1. Fe3(P2O7)2 (#14): r2SCAN+U V/N 11.7 Å3/atom [measured: Fe3(P2O7)2 (Pnma): volume = 13.26 Å³/atom (293 K, diffraction)]
2. LuCo3Be2 (#191), (30-31) slab: r2SCAN meta-GGA WF 3.97 eV
3. TiO (Fm-3m), gap: HSE06, wavelength: 248, period: 100, width: 30, height: 150: PBEsol, with independent particles film refractive index at 248 nm 0.93, imaginary refractive index k of the film at 248 nm 0.14
4. CuGaGeTe4 (I-4): an independent-particle absorption spectrum (r2SCAN, shifted to HSE06's gap) computed absorption onset offset E_onset − Eg 0.52 eV, Δn at 589 nm 0.173, n(589 nm) 3.73
5. Ti6CN2 (#136), (210) slab: r2SCAN meta-GGA surface energy γ 2.49 J/m2
6. NaLuTe2 (#166): r2SCAN+rVV10 V/N 30.0 Å3/atom
7. chalcopyrite copper aluminum disulfide (#122), temperature: 300: DFT (PBEsol) κL along the c axis at 300 K from the phonon BTE with PBEsol 8.44 W m⁻¹ K⁻¹
8. ordered MoSe1.5S0.5 (#156): r2SCAN+rVV10 E_f -0.81 eV per atom
9. In2SnSe (#122), start: HSE06: G0W0@HSE06 with spin-orbit coupling energy margin of the class assignment at the G0W0 level 0.06 eV, E_inv (G0W0, negative for inverted bands) 0.06 eV
10. ScIr2Si2 (#139): r2SCAN meta-GGA mass density 10.33 g/cm^3, E_hull (compound itself excluded from the hull) -4 meV/atom, cohesive energy of the solid 6.58 eV per atom, DOS(EF) 0.38 per eV per atom
11. YAlC (#63): phonons alone in r2SCAN, at 300 K electron MFP at 300 K (r²SCAN, incl. SOC correction if any) 20.3 nm, resistivity due to electron-phonon scattering at 300 K 22.12 uOhm cm
12. ZrO2 (Pca21): PBE0 computed Eg (direct) 6.46 eV, computed band-gap energy (incl. SOC) 6.29 eV, mass density 6.04 g/cm^3, E_hull (compound itself excluded from the hull) 21 meV/atom [measured: ZrO2 (P21/c): band gap = 5.5 eV; ZrO2 (monoclinic, P21/c): smallest direct gap = 5.3 eV (electron energy loss spectroscopy); ZrO2 (phase not stated): density = 5850 kg/m³, or 5.85 g/cm³]